Formula, Space group, System, Functional, Remark, Mean atomic volume [Å³/atom], measured
GeSnC, "P3m1, #156", -, PBEsol, -, 18.4, -
AuSb2GaTe5, "P-3m1, #164", -, rVV10, -, 30.3, -
VMoN2, "P-6m2, #187", -1% biaxial strain in the (0001) plane, r2SCAN, -, 9.2, -
Sr2SiN2Cl2, "C2/m, #12", -, r2SCAN+rVV10, -, 22.4, -
AgSbHf2O6, "R3, #146", -, optB88-vdW, doubtful: it relaxed to a cell whose proportions differ from the given one's by over 8%, 14.1, -
In2ClBr, P4/mmm, -, WC, -, 27.7, -
KO3Br, "R3m, #160", -1% biaxial strain in the (0001) plane, PBEsol+D3, doubtful: it relaxed to a cell whose proportions differ from the given one's by over 8%, 15.6, unstrained KO3Br (R3m): volume 16.95 Å³/atom (diffraction)
L21 AuCuZn2, -, -, PBE+D3, -, 14.3, volume 14.26 Å³/atom (diffraction)
Pb2HfTiO6, "P4mm, #99", -1% biaxial strain in the (001) plane, PBEsol, -, 13.2, -
CrMoN2, "P-3m1, #164", -1% biaxial strain in the (0001) plane, MACE-MPA-0 (machine-learned potential), -, 9.1, -
Nd2Fe2Al, "Cmce, #64", -, PBE, -, 20.8, -
indium monobismuthide, "P4/nmm, #129", -, r2SCAN+D4, doubtful: it relaxed to a cell whose proportions differ from the given one's by over 8%, 30.9, volume 29.88 Å³/atom (diffraction)
rock-salt stannous telluride, "Fm-3m, #225", -, PW91, -, 33.4, volume 31.11 Å³/atom (diffraction)
Mg3MnO4, "C2/m, #12", -0.75% uniaxial strain along [001], rigid-ion Morse (force field), -, 9.8, -
Ta4NbC5, I4/mmm, -, optB88-vdW, -, 11.3, -
Fe2PtNi, Pmm2, -, EAM (force field), -, 11.7, -
2H delafossite copper(I) gallium oxide, -, +3% biaxial strain in the (0001) plane, PET-MAD-S 1.6 (machine-learned potential), -, 11.4, unstrained CuGaO2 (R-3m): volume 11.32 Å³/atom (diffraction)
ZrCo2, "Fd-3m, #227", -, PBE, -, 13.6, volume 13.89 Å³/atom (diffraction)
MnFeO3, R3c, at 3 GPa, PBE, -, 9.8, -
CdSnO2, "Imma, #74", -, PBE+D3(BJ), -, 17.0, -
cubic perovskite strontium tin oxide, -, -, PET-MAD-S 1.6+D3(BJ) (machine-learned potential), -, 13.3, SrSnO3 (Pnma): volume 13.07 Å³/atom (diffraction)
rock-salt caesium fluoride, -, -, r2SCAN, -, 27.2, volume 27.11 Å³/atom (diffraction)
In5GaAlN7, "R3m, #160", +1.2% biaxial strain in the (0001) plane, MACE-MPA-0 (machine-learned potential), -, 14.9, -
Cd5S3SeTe, "Imm2, #44", at 6 GPa, vdW-DF, -, 26.8, -